First-principles data

Task: estimate the PET-OMAD-S (machine-learned potential) result for Bi4 Cd1 In1 Sr2 (I-4m2).
Answer: shear modulus (Hill average) 14.26 GPa, Young's modulus (Hill average) 37.72 GPa, elastic constant C11 56.50 GPa, elastic constant C12 36.92 GPa, elastic constant C13 28.97 GPa and elastic constant C33 34.59 GPa

Q: What does r²SCAN give for Ga8P3As5 (P2) (-2.25% uniaxial strain along [100]) (remark: doubtful)?
A: The electron effective mass is 0.17 electron masses.

Task: estimate the DFT-LDA result for Ag1 Co6 (P-3m1).
Answer: magnetic moment 1.33 μB per atom

Task: estimate the GGA-PBEsol result for Pb1 Se1 Sn1 Te1 (P4/mmm).
Answer: formation energy -0.38 eV per atom

Task: estimate the PBE+D3(BJ) result for Bi2 S1 Se1 Te1 (P2/m).
Answer: energy relative to the R3m order with 100% unlike pairs 2.454 meV/atom

Task: estimate the GGA-PBE result for Li1 Pt7 (Fm-3m) (+0.8% uniaxial strain along [110]).
Answer: density of states within about 0.2 eV of the Fermi level 1.156 states/eV per atom, energy relative to the unstrained cell 0.651 meV/atom and uniaxial stress, positive in tension 1.730 GPa

When Cs1 F3 Tl1 (Fm-3m) is measured, a = 9.545 Å (synchrotron powder XRD).
Q: What does GGA-PBE give for Cs1 F3 Tl1 (Fm-3m)?
A: The density is 5.677 g/cm³, the mean distance to the nearest neighbour is 2.499 Å, the lattice constant a is 9.735 Å and the mean distance from the F site to its first shell of neighbours is 2.204 Å.

Task: estimate the GGA-PBE result for ordered In0.5Al0.5 (Pm-3m) (remark: without LO-TO splitting).
Answer: highest zone-center phonon 150 cm⁻¹

Q: What does GGA-PBEsol give for PtCu3 (Pm-3m)?
A: The density of states within about 0.2 eV of the Fermi level is 0.444 states/eV per atom.

Task: estimate the GGA-PBE result for BaNi2As2 (I4/mmm) (at 20 GPa).
Answer: density of states within about 0.2 eV of the Fermi level 0.525 states/eV per atom

Task: estimate the GGA-PBEsol result for ZrBeSi (P63/mmc) (+1.5% biaxial strain in the (10-10) plane).
Answer: energy relative to the unstrained cell 5.895 meV/atom and mean in-plane stress, positive in tension 4.462 GPa

Task: estimate the r²SCAN result for Hf2 Mo1 Si6 (I4/mmm).
Answer: formation energy -0.34 eV per atom

Task: estimate the GGA-PBE result for Cr9 P5 Sr1 (P6_3/mmc).
Answer: formation energy -0.41 eV per atom

In experiments on Mn2 O4 Si1 (tephroite, Pnma), the ordered moment is 2.56 μB (single crystal, for Mn, 20 K, M1 site, antiferromagnetic component, in applied magnetic field, polarized neutron diffraction).
Task: estimate the WC result for Mn2 O4 Si1 (Fd-3m) (remark: not the ground state).
Answer: largest spin moment on one atom 4.228 μB

Task: estimate the GLLB-SC result for Mo1 S1 Se1 (P-6m2) (+3.6% shear strain between [1-100] and [11-20]).
Answer: theoretical smallest direct gap 1.114 eV

Q: What does HSE03 give for Ba2 Hg1 Mn1 S4 (P4/mmm) (spins alternating (100) planes)?
A: The largest spin moment on one atom is 4.106 μB.

Q: What does GGA-PBE give for Nb1 Ru2 Ti1 (P4/mmm)?
A: The formation energy is -0.47 eV per atom.

Task: estimate the SevenNet-0 (machine-learned potential) result for Li2 O6 Sb1 Ta1 (R-3).
Answer: volume 10.8 Å³ per atom

Task: estimate the GGA-PBEsol result for O8 Sc1 Si2 Ta1 (I-4m2) (+1.5% biaxial strain in the (110) plane).
Answer: volume 10.5 Å³ per atom

Experimentally, unstrained O2 Ti1 (P42/mnm) has a volume of 10.39 Å³/atom (300 K, diffraction).
Q: What does GGA-PBEsol give for O2 Ti1 (P3_121) (+1.2% biaxial strain in the (0001) plane)?
A: The volume is 19.9 Å³ per atom.

In the lab, unstrained Br1 Cs1 (CsCl type, Pm-3m) shows a band gap of 7.3 eV (mostly low-temperature values).
Task: estimate the rev-vdW-DF2 result for Br1 Cs1 (Pm-3m) (on the lattice of TlBr).
Answer: theoretical band gap 4.36 eV

Task: estimate the GGA-PBEsol result for Mo1 Te4 V1 (P-6m2) (+1.5% biaxial strain in the (0001) plane).
Answer: magnetic moment 0.14 μB per atom

Task: estimate the optB88-vdW result for Zn5S2Se2Te (I-4m2).
Answer: volume 23.7 Å³ per atom

Task: estimate the PET-MAD-S 1.6 (machine-learned potential) result for C2 Mo1 Ta1 (C2/m).
Answer: shear modulus (Hill average) 133.6 GPa, Young's modulus (Hill average) 344.0 GPa, Poisson's ratio (Hill average) 0.288, longitudinal speed of sound in a polycrystal 6.221 km/s, transverse speed of sound in a polycrystal 3.395 km/s and elastic Debye temperature 510.3 K

Task: estimate the GGA-PBE result for ordered Ge0.25Sn0.75C (R3m) (at 15 GPa).
Answer: volume 14.0 Å³ per atom

Q: What does GGA-PBEsol give for a nanosheet of Bi2 In1 Sb3 Se9?
A: The theoretical smallest direct gap is 0.911 eV.

Q: What does GGA-PBEsol give for ordered LiTa0.5Nb0.5O3 (C2) (+0.5% uniaxial strain along [001]) (remark: doubtful)?
A: The hole mass (harmonic mean over directions) is 1.481 m_e.

Q: What does GGA-PBEsol give for B2 Cd1 O6 Zr1 (R-3)?
A: The electron effective mass is 0.65 electron masses.

Q: What does GGA-PBEsol give for ordered BaZr0.5Ti0.5O3 (P4mm) (at 6 GPa)?
A: The volume is 13.3 Å³ per atom.

Q: What does PET-OMat-S (machine-learned potential) give for ordered SnS0.5Se0.5 (R-3m) (-1% biaxial strain in the (11-20) plane) (remark: without LO-TO splitting)?
A: The highest zone-center phonon is 173 cm⁻¹.

Task: estimate the LAK result for Cd1 Hg6 Li1 (P4/mmm) (on the lattice of LiAu6Cd).
Answer: density of states within about 0.2 eV of the Fermi level 0.234 states/eV per atom

Task: estimate the GGA-PBE result for Dy1 Ga1 Ni1 (Pnma).
Answer: formation energy -0.65 eV per atom